Calculated properties

| crystal | symmetry | system | method | remark | result | experimental value |
|---|---|---|---|---|---|---|
| Pb₃SSeTe | #156 | (112̄0) surface plane, slab thickness = 8.7 Å | DFT-PBE | doubtful: it includes the strain energy of another functional's geometry | surface energy 0.24 J/m² | - |
| ZrSSe | C2/m | sheet, 2 layers | DFT (LDA) | - | ionization energy 6.11 eV | - |
| NbTaHfC₃ | #156 | Nb-site Zr, 1 out of 4 | DFT-PBE | - | lattice constant a 3.218 Å; lattice constant c 7.886 Å; mean distance from the doped site to its 6 nearest neighbours 2.298 Å; change in volume per atom 1.117 % | - |
| NiCo₂Si₆ | #139 | - | DFT-PBEsol | - | density of states at the Fermi level 0.234 states/eV per atom | - |
| HfSSe | #156 | - | PBE+D3(BJ) | - | lattice constant a 3.656 Å; lattice constant c 5.927 Å | - |
| HgCo₂Ti | #225 | (110) surface plane, slab thickness = 4.3 Å | DFT-PBE | - | work function 4.35 eV | - |
| Sc₃ThAs₄ | #221 | neutral missing Sc atom, periodic cell with 32 atoms | DFT (LDA) | - | density of states within about 0.4 eV of the Fermi level 0.244 states/eV per atom | - |
| PdCo₃ | #25 | - | DFT (LDA) | - | lattice constant a 2.541 Å; lattice constant b 4.031 Å; lattice constant c 4.381 Å | - |
| Sn₂AlGaMn₂ | #99 | neutral Sn antisite on the Ga site, periodic cell with 24 atoms | DFT-PBEsol | doubtful: two programs disagree under PBEsol | net spin moment of the cell 15.49 μB | - |
| ZnGeCl₆ | - | neutral missing Zn atom in a sheet, periodic cell with 32 atoms | WC | - | electron affinity 7.37 eV | - |
| TiHfS₂Se₂ | #6 | - | DFT (LDA) | doubtful | density of states within about 0.2 eV of the Fermi level 0.151 states/eV per atom | - |
| In₃Pt₂Mg | #160 | Pt-site Au (next to 5 In and 3 Mg), 1 out of 8 | DFT-r2SCAN | - | density of states within about 0.4 eV of the Fermi level 0.365 states/eV per atom | - |
| WMoTa₄C₂N₄ | #8 | - | DFT (LDA) | - | density of states within about 0.4 eV of the Fermi level 0.130 states/eV per atom | - |
| 3C-SiC | F-43m | (110) surface, 9.2 Å film, hydrogen-capped | HSE06@PBE | - | calculated smallest direct gap 2.976 eV | bulk SiC (cubic, F-43m): smallest direct gap = 6.0 eV (300 K) |
| MoGeSi | I4mm | Ga substituting for Ge, 1 in 9 | DFT-PBEsol | - | substitution energy 0.04 eV | - |
| hexagonal Na3Sb | P63/mmc | (0001) surface, 14.3 Å film | DFT-r2SCAN | - | ionization energy 2.89 eV | Na3Sb (P63/mmc): ionisation energy = 3.1 eV (film, effective photoemission threshold of photocathode) |
| germanium nitride | #220 | neutral missing N atom, 28-atom supercell, Ge-rich conditions | MACE-MPA-0+D3(BJ) (machine-learned potential) | - | formation energy 1.69 eV | - |
| calcium chloride | #225 | neutral missing Ca atom, 24-atom supercell, Cl-rich conditions | DFT-r2SCAN | - | formation energy 2.21 eV | - |
| vacancy-ordered double perovskite rubidium hexachloropalladate | #225 | - | DFT-PBEsol | - | volume 26.2 Å³ per atom | volume = 27.69 Å³/atom (diffraction) |
| Ni₂Rh₃ | #12 | (100) surface plane, slab thickness = 3.8 Å | DFT-PBE | - | surface energy 2.13 J/m² | - |
| WRuN₂ | #156 | (112̄0) surface plane, slab thickness = 7.1 Å | DFT (LDA) | - | surface energy 1.80 J/m² | - |
| WHfO₄ | #4 | (100) surface plane, slab thickness = 14.9 Å | DFT-PBE | - | mean distance to the nearest neighbour 2.036 Å; distance between the film's outermost nuclei 14.09 Å; shortest distance between two atoms 1.903 Å | - |
| NaYOS | #156 | (112̄0) surface plane, slab thickness = 4.2 Å | DFT (LDA) | - | electron affinity 2.53 eV | - |
| ZnGeN2 | P3m1 | Fe substituting for Ge, 1 in 9 | PET-OMat-S (machine-learned potential) | - | substitution energy 1.01 eV | - |